Calculated properties

| Formula | Symmetry | System | Theory | Remark | Result | measured |
|---|---|---|---|---|---|---|
| orthorhombic TaNbO$_5$ | Pmc2$_1$, #26 | ruthenium dopant on a tantalum site (RuTa), 1 of 4 replaced | HSEsol | doubtful | calculated largest energy gap near the Fermi level 1.786 eV | - |
| rhombohedral ordered Ge$_{1.5}$Si$_{1.5}$N$_4$ | R$\bar{3}$m, #166 | neutral antisite germanium on the silicon sublattice (GeSi) (6-fold site), periodic cell with 28 atoms | HSE06@PBE | - | calculated largest energy gap near the Fermi level 3.000 eV; calculated energy gap between occupied and unoccupied states 3.000 eV | - |
| monoclinic ZrSnSSe$_3$ | Cm, #8 | hafnium dopant on a zirconium site (HfZr) (site 2 of 2), 1 of 6 replaced | HSE06@PBE | - | calculated largest energy gap near the Fermi level 1.173 eV; calculated energy gap between occupied and unoccupied states 1.173 eV | - |
| HfSnS4 | P-3m1 | In substituting for Sn, 1 in 4 | HSEsol | doubtful: the moment doesn't fit the electron count, so bands are partly filled on this k-mesh | calculated largest energy gap near the Fermi level 1.343 eV; calculated energy gap between occupied and unoccupied states 0.000 eV; total magnetization of the cell 0.500 μB; maximum site-projected spin moment 0.070 μB | - |
| monoclinic ordered GaSe$_{0.625}$S$_{0.375}$ | Cm, #8 | neutral sulfur self-interstitial (S$_\text{i}$), periodic cell with 32 atoms | PBE0@PBE | - | calculated largest energy gap near the Fermi level 2.321 eV; calculated energy gap between occupied and unoccupied states 2.321 eV | - |
| monoclinic LiAsSe$_2$ | C2/m, #12 | - | HSE06@PBE | doubtful: the step to a band edge, which was taken from another method's bands, may not hold here | calculated largest energy gap near the Fermi level 0.334 eV; calculated energy gap between occupied and unoccupied states 0.334 eV | LiAsSe2 (Cc): band gap 1.06 eV (powder) |
| orthorhombic ordered Zr$_{0.5}$Ti$_{0.5}$O$_2$ | Pmc2$_1$, #26 | neutral oxygen-site vacancy (VO) (next to 1 Ti and 2 Zr), periodic cell with 24 atoms | PBE0 | - | calculated largest energy gap near the Fermi level 2.729 eV; calculated energy gap between occupied and unoccupied states 2.333 eV | undoped Zr0.5Ti0.5O2 (alloy, Pbcn): band gap 3.65 eV (diffuse reflectance at room temperature) |
| W4Se7Te | P3m1 | - | GGA-PBE | - | calculated largest energy gap near the Fermi level 0.679 eV; calculated energy gap between occupied and unoccupied states 0.679 eV | - |
| orthorhombic CdInAlO$_4$ | Imma, #74 | - | PBEsol+D3 | - | calculated largest energy gap near the Fermi level 1.462 eV; calculated energy gap between occupied and unoccupied states 1.462 eV | - |
| trigonal InGa$_3$Al$_2$N$_6$ | P3m1, #156 | - | PW91 | - | calculated largest energy gap near the Fermi level 1.176 eV; calculated energy gap between occupied and unoccupied states 1.176 eV | - |
| spinel Mg$_2$SiO$_4$ | - | neutral oxygen-site vacancy (VO), periodic cell with 28 atoms | GGA-PBE | - | calculated largest energy gap near the Fermi level 2.374 eV; calculated energy gap between occupied and unoccupied states 2.374 eV | undoped Mg2SiO4 (forsterite, olivine, Pnma): band gap 8.8 eV (approximate) |
| monoclinic ordered Sn$_{0.5}$Ge$_{0.25}$Si$_{0.25}$O$_2$ | C2, #5 | neutral germanium self-interstitial (Ge$_\text{i}$), periodic cell with 24 atoms | GGA-PBE | - | calculated largest energy gap near the Fermi level 1.726 eV; calculated energy gap between occupied and unoccupied states 1.726 eV | - |
| trigonal PbSiC$_2$ | P3m1, #156 | - | HSE | - | calculated largest energy gap near the Fermi level 0.783 eV; calculated energy gap between occupied and unoccupied states 0.783 eV | - |
| trigonal ordered In$_{0.5}$Al$_{0.25}$Ga$_{0.25}$Te | P3m1, #156 | - | PBEsol0 | - | calculated largest energy gap near the Fermi level 1.829 eV; calculated energy gap between occupied and unoccupied states 1.829 eV | - |
| SiP | - | 2D sheet | HSE06@PBE | - | calculated largest energy gap near the Fermi level 2.606 eV; calculated energy gap between occupied and unoccupied states 2.606 eV | - |
| monoclinic SnGe$_2$O$_6$ | C2, #5 | - | r²SCAN | - | calculated largest energy gap near the Fermi level 3.342 eV; calculated energy gap between occupied and unoccupied states 3.342 eV | - |